Q: What does rev-vdW-DF2 give for a free-standing 2D crystal of InBr in Cmcm (3 ML)?
A: The ionisation energy is 4.66 eV.

Task: estimate the DFT-r2SCAN result for tetragonal GeO2 (110) (slab thickness = 12.5 Å).
Answer: ionisation energy 8.27 eV

Task: estimate the DFT (LDA) result for a free-standing 2D crystal of CaCdBr4 in P2/m (2 ML).
Answer: ionisation energy 7.65 eV

Task: estimate the DFT-PBEsol result for the (11-20) surface of Ga4AlN3P2 in R3m (3.4 Å film).
Answer: ionisation energy 5.77 eV

Q: What does SCAN give for the (11-20) surface of InAlSbBi in R3m (4.6 Å film)?
A: The ionisation energy is 4.93 eV.

Q: What does WC give for ordered Sc0.5Al0.5N (11-20) in P3m1 (slab thickness = 10.0 Å)?
A: The ionisation energy is 4.29 eV.

Q: What does optB88-vdW give for a free-standing 2D crystal of BiSbSeTe2 in P2/m (1 layer thick)?
A: The ionisation energy is 5.34 eV.

Task: estimate the HSE06@PBE result for a free-standing 2D crystal of GaSe.
Answer: ionisation energy 6.15 eV

Task: estimate the revPBE result for ordered Ge0.75Si0.25 (11-20) in P3m1 (d_slab = 12.0 Å, hydrogen termination).
Answer: ionisation energy 4.36 eV

Q: What does r²SCAN+D3(BJ) give for a free-standing 2D crystal of NiGa2S4 in P-3m1 (2 ML) (remark: not the ground state)?
A: The ionisation energy is 4.85 eV.

Q: What does DFT-r2SCAN give for a free-standing 2D crystal of MoSSe in P-3m1 (1 layer thick) (remark: doubtful)?
A: The ionisation energy is 5.45 eV.

Q: What does DFT (LDA) give for ordered InAs0.5P0.5 (11-20) in P3m1 (slab thickness = 6.3 Å)?
A: The ionisation energy is 5.48 eV.

Q: What does HSE06@PBE give for Al2CS (11-20) in P3m1 (slab thickness = 3.5 Å)?
A: The ionisation energy is 5.82 eV.

Q: What does DFT (LDA) give for zincblende GaP (110) (slab thickness = 5.8 Å)?
A: The ionisation energy is 5.58 eV.
Experiment gives the (110) surface of GaP (F-43m) an ionisation energy of 5.95 eV ((110) face).

Task: estimate the PBEsol+D3(BJ) result for a sheet of Bi2Sb2SeTe5.
Answer: ionisation energy 5.15 eV

Task: estimate the DFT (LDA) result for SnHfO4 (110) in I4_1md (slab thickness = 7.3 Å).
Answer: ionisation energy 8.04 eV

Task: estimate the DFT (LDA) result for NaLiSiH6 (110) in F-43m (slab thickness = 10.0 Å).
Answer: ionisation energy 4.72 eV

Task: estimate the vdW-DF-cx result for ordered AlP0.5As0.5 (11-20) in R3m (slab thickness = 15.8 Å).
Answer: ionisation energy 5.36 eV

Q: What does DFT-PBEsol give for a free-standing 2D crystal of Hf2ZrSe4S2?
A: The ionisation energy is 5.63 eV.

Task: estimate the PBE+D4 result for a sheet of InGaSSe in R3m (1 layer) (remark: doubtful).
Answer: ionisation energy 5.99 eV

Task: estimate the PBEsol+D3(BJ) result for zincblende GaAs (110) (slab thickness = 6.0 Å).
Answer: ionisation energy 5.02 eV
In the lab, it shows an ionisation energy of 5.47 eV (single crystal, (110) face, cleaved surface, photoelectric yield spectra).

Q: What does DFT-PBE give for the (010) surface of HfTi2Si3C6 in Cm (9.7 Å film)?
A: The ionisation energy is 4.29 eV.

Q: What does DFT-r2SCAN give for tetragonal AgInSe2 (110) (slab thickness = 13.1 Å)?
A: The ionisation energy is 5.83 eV.

Q: What does revTPSS give for TiSnS4 (110) in Imma (slab thickness = 7.5 Å)?
A: The ionisation energy is 6.13 eV.